Calculated properties

formula; symmetry; method; remark; E_f [eV atom⁻¹]; experimental value
orthorhombic HfNbCN; Pmma; WC; doubtful: it includes the strain energy of another functional's geometry; -1.07; -
Ta3Mo3Pt2; R32; AM05; -; -0.32; -
orthorhombic MoNbPd4; Pmmm; PBEsol; -; -0.30; -
triclinic AuSeO3; P-1; r2SCAN+D3(BJ); -; -0.35; -
Li2BaO2; P-3m1; RPA@r2SCAN; -; -2.21; -
hexagonal NaGeN; P6_3mc; HSE06; doubtful: it includes the strain energy of another functional's geometry; -0.16; -
In3AlP3Sb; Cm; LDA; doubtful: it includes the strain energy of another functional's geometry; -0.21; -
orthorhombic ScHf2N3; Immm; HSE06; doubtful: it includes the strain energy of another functional's geometry; -1.93; -
SrCo2Ge2; I4/mmm; SevenNet-l3i5 (machine-learned potential); -; -0.44; -
cubic Ra2TlTaO6; Fm-3m; PBEsol; -; -2.44; -
rhombohedral HfZrSnSe6; R3; optB86b-vdW; doubtful: it includes the strain energy of another functional's geometry; -0.96; -
rhombohedral LiFePb2O6; R3; HSE06; doubtful; -1.19; -
monoclinic calcium metaniobate; C2/m; LDA; -; -3.11; CaNb2O6 (Pbcn): formation enthalpy = -2664 kJ/mol (powder, 298.15 K)
trigonal Mg2ZnBi2; P3m1; PET-MAD-S 1.6 (machine-learned potential); -; -0.18; -
tetragonal Cs2K2Mg4Bi3Sb; I4mm; LDA; -; -0.61; -
tetragonal ZnCdHg2S4; I-4; PBEsol+D3(BJ); -; -0.52; -